{"formula": "ordered FeAl₁.₅Ga₀.₅", "sg": "C2", "xc": "PBEsol", "B0 [GPa]": 158}
{"formula": "Ta₂Os", "sg": "P-3m1", "xc": "SevenNet-l3i5 (machine-learned potential)", "B0 [GPa]": 254}
{"formula": "LaIr₂B₂N", "sg": "I4/mmm", "xc": "SevenNet-0 (machine-learned potential)", "B0 [GPa]": 245}
{"formula": "NiCo2Cd3", "sg": "P4/mmm", "xc": "PET-OMat-S (machine-learned potential)", "B0 [GPa]": 106}
{"formula": "B₂Al₄AsSb₅", "sg": "P3m1", "xc": "PET-OMat-S (machine-learned potential)", "B0 [GPa]": 59}
{"formula": "PdNiSn₄", "sg": "P4/mmm", "xc": "HSE06", "B0 [GPa]": 89}
{"formula": "Li₂MoBr₆", "sg": "R-3", "xc": "rVV10", "B0 [GPa]": 21}
{"formula": "Pb₃ZnSeTe₃", "sg": "Cm", "xc": "MACE-MPA-0 (machine-learned potential)", "B0 [GPa]": 17}
{"formula": "GaAl2BSb4", "sg": "Pm", "xc": "HSE06", "B0 [GPa]": 63}
{"formula": "indium phosphate", "sg": "I4₁/amd", "lab value": "InPO4 (Cmcm): bulk modulus 97 GPa (powder, synchrotron XRD in a diamond anvil cell)", "xc": "PBEsol", "B0 [GPa]": 150}
{"formula": "Sn₃InO", "sg": "Pm-3m", "xc": "PBEsol", "B0 [GPa]": 64}
{"formula": "TaRuNiZn", "sg": "F-43m", "xc": "SevenNet-l3i5 (machine-learned potential)", "B0 [GPa]": 209}